* Ir6TiZr (space group Fm-3m, #225), +1.6% strain along the [001] axis, no transverse cell relaxation: revTPSS density of states N(E) averaged over approximately EF ± 0.2 eV 0.744 states/eV per atom
* Zr3HfPb4S12 (space group Pm, #6): MACE-MPA-0 (machine-learned potential) (remark: without LO-TO splitting) highest Γ-point phonon frequency 311 cm⁻¹
* WMo2Se6 (space group P-6m2), +1.5% biaxial strain in the (0001) plane: r2SCAN meta-GGA average electron effective mass 0.72 m0
* NpGa3 (space group P4/mmm): DFT-LDA (remark: not the ground state) density of states N(E) averaged over approximately EF ± 0.4 eV 1.822 states/eV per atom, maximum site-projected spin moment 3.284 μB; vs experiment: NpGa3 (Pm-3m): ordered moment 1.5 μB (for Np, Mössbauer spectroscopy)
* SnGeBi4Se8, sheet, +1% biaxial strain in its plane: HSEsol (remark: doubtful) EA 6.02 eV
* scheelite lutetium orthovanadate, biaxially strained by -3.6% in the (110) plane: r2SCAN meta-GGA calculated bandgap 2.68 eV; vs experiment: unstrained LuVO4 (I41/amd): band gap 3.8 eV (single crystal)
* MgRuBa2N (space group P4/mmm, #123): DFT-LDA density of states N(E) averaged over approximately EF ± 0.2 eV 0.594 states/eV per atom
* AuYTe2 (space group R-3m, #166): PET-MAD-S 1.6 (machine-learned potential) min. optical phonon freq. at Γ (imag. as negative) -27.42 cm⁻¹
* Ba4P2S (space group Fd-3m): r2SCAN-L formation energy -1.45 eV per atom
* V3Re2Al (space group P4/mmm): r2SCAN+rVV10 density of states N(E) averaged over approximately EF ± 0.2 eV 0.567 states/eV per atom, degree of spin polarisation around EF 60.50 %, maximum site-projected spin moment 0.997 μB
* NbTaO5 (space group Cm, #8), applied [001]–[010] shear of +1.5%: HSE06 hybrid DFT mean nearest-neighbour (NN) spacing 1.855 Å, shortest O–neighbor distance in the first coordination shell 1.822 Å, first-shell O bond distance (max.) 2.085 Å
* Ca4As2ClI (space group R3m, #160), ordering with R3m symmetry, 10% of pairs unlike: HSE06 hybrid DFT calculated bandgap 0.00 eV
* CsGeBi (space group P63mc): r2SCAN meta-GGA mass density 5.907 g/cc, mean nearest-neighbour (NN) spacing 3.137 Å, lattice constant a 4.364 Å, lattice parameter c 14.13 Å, ⟨dNN⟩ (Cs site, 13-fold coordination) 4.088 Å
* InGaP2 (space group P3m1), -0.75% biaxial strain in the (0001) plane: AM05 calculated bandgap 0.69 eV; vs experiment: InGaP2 (phase not stated): band gap 1.83 eV (p-type layer in tandem cell)
* TiSHCl (space group R3m, #160), biaxially strained by -1.6% in the (0001) plane: HSE06+D3 average electron effective mass 1.37 m0
* PtCo4Fe5 (space group P4/mmm, #123): MACE-MPA-0 (machine-learned potential) volume per atom 12.2 Å³ per atom